DFT results

## zinc selenide ZnSe, thin film exposing the (110) face, roughly 12 Å in thickness, outermost Se sites occupied by Te
DFT-PBE results
mean distance to the closest neighbouring atom: 2.467 Å
vertical distance between the top and bottom atoms: 11.00 Å
separation between a replacement atom and the closest atom in the rest of the thin film: 2.558 Å

## MnAu$_2$ intermetallic (space group I4/mmm, tetragonal)
DFT-PBE results
a: 3.397 Å
cell length c: 8.791 Å
lab value: a = 3.363 Å (body-centred tetragonal, powder, Debye-Scherrer X-ray diffraction)

## MnCoFe4O8 (space group F-43m)
DFT-PBEsol results
calculated electronic band gap: 0.0 eV

## beryllium cadmium tin phosphide BeCdSn$_2$P$_4$ (space group I$\bar{4}$, tetragonal), (100)-oriented surface, 8.5 Å thick film
DFT-r2SCAN results
IP: 5.0 eV

## gallium indium nitride Ga$_2$InN$_3$ (space group P$\bar{3}$m1, trigonal), (10$\bar{1}$0)-oriented surface, 8.0 Å thick film
DFT (LDA) results
workfunction: 4.7 eV

## W2MoTaN4 (space group P3m1)
SevenNet-0 (machine-learned potential) results
cell volume per atom: 11 Å³ per atom

## brookite TiO2 (space group Pbca)
PET-OMAD-S (machine-learned potential) results
cell volume per atom: 11 Å³ per atom
lab value: volume = 10.72 Å³/atom (diffraction)

## ordered Ge$_{0.375}$Si$_{0.625}$ (space group Pmm2, orthorhombic)
revTPSS results
calculated largest E$_g$ near the Fermi energy: 0.359 eV
calculated energy separation between the highest filled and lowest empty states: 0.359 eV

## copper silicide Cu$_3$Si, thin film exposing the (100) face, thickness ≈ 7 Å
DFT-PBEsol results
a: 3.588 Å
cell length b: 7.132 Å
mean distance to the closest neighbouring atom: 2.424 Å
vertical distance between the top and bottom atoms: 5.299 Å

## sodium lithium hydride NaLi$_2$H$_3$ (space group P$\bar{3}$m1, trigonal), (10$\bar{1}$0)-oriented surface, 10.5 Å thick film
DFT-PBEsol results
IP: 3.5 eV

## hexagonal Na$_3$Bi (space group P6$_3$/mmc, hexagonal)
DFT-HSE06 results
calculated smallest direct gap: 0.239 eV
lab value: Na3Bi (monolayer (single triple layer), (001) oriented, P63/mmc): band gap = 0.44 eV (monolayer, film, 5 K, scanning tunnelling spectroscopy)

## ilmenite-type ZnGeO$_3$, Cr$_{Ge}$ center, 12.5% Cr substitution
DFT-PBE results
a: 5.045 Å
cell length c: 14.06 Å
⟨d$_{NN}$⟩ (dopant site, 6-fold coordination): 1.938 Å
relative change in volume per atom: -0.171 %